When Rb2MnF5 (No. 123) is calculated with LDA+U, the magnetic moment is 0.50 μB/atom. We ran rev-vdW-DF2 on thiophosphoryl fluoride (No. 31) (under 8 GPa) and found that its volume is 13.5 Å³/atom. We ran r²SCAN+rVV10 on Ti2Se3 (No. 166) and found that its density is 5.388 g/cm³, its mean distance to the nearest neighbour is 2.559 Å, its lattice constant a is 3.622 Å, its lattice constant c is 27.07 Å and its mean distance from the Ti site to its 6 nearest neighbours is 2.573 Å. We ran DFT-r2SCAN on tetragonal tungsten trioxide (No. 130) (remark: doubtful) and found that its hole mass (harmonic mean over directions) is 1.764 m_e. We ran MS0 on Al8Sb7As (No. 42) and found that its hole mass (harmonic mean over directions) is 0.225 m_e. We ran DD-PBE0 on C14H14N4O4 (No. 2) (+4.5% equibiaxial strain in (100)) and found that its calculated smallest direct gap is 5.072 eV. When LiICl2 (No. 194) (under 2 GPa) is calculated with TASK, the calculated band gap is 1.45 eV. When Li2Ta2SeTe3 (No. 156) (under 1 GPa) is calculated with TASK (remark: doubtful), the hole mass (harmonic mean over directions) is 0.679 m_e. We ran DFT-PBEsol on Ba4Mg3Cd (P4/mmm) and found that its bulk modulus is 19 GPa. We ran DFT-r2SCAN on kotulskite (palladium monotelluride) (No. 194) and found that its elastic constant C13 is 78.02 GPa, its elastic constant C33 is 150.0 GPa, its elastic constant C44 is 15.43 GPa, its Poisson's ratio (Hill average) is 0.414, its longitudinal speed of sound in a polycrystal is 3.826 km/s and its transverse speed of sound in a polycrystal is 1.466 km/s. When HfTi3C2N2 (No. 47) (-1% equibiaxial strain in (001)) is calculated with MACE-MPA-0 (machine-learned potential), the energy relative to the unstrained cell is 4.093 meV/atom and the mean in-plane stress, positive in tension is -6.391 GPa. When VZn2 (C2/m) (on the lattice of VAu2) is calculated with DFT-PBEsol, the magnetic moment is 0.79 μB/atom. We ran rev-vdW-DF2 on sulfur trioxide (No. 14) (uniaxial strain ∥ [001]: -1%) and found that its volume is 13.0 Å³/atom. In the lab, unstrained SO3 (P21/c) shows a volume of 13.78 Å³/atom (diffraction). When V2Se3SH2 (R3m) is calculated with HSE06+D3, the energy relative to the Pm order is -1.376 meV/atom. We ran WC on La2NiCu (No. 38) ([100], [001] shear strain component = +4.5%) and found that its calculated band gap is 0.00 eV. We ran MACE-MPA-0 (machine-learned potential) on UCoSb (No. 216) and found that its volume is 21.0 Å³/atom.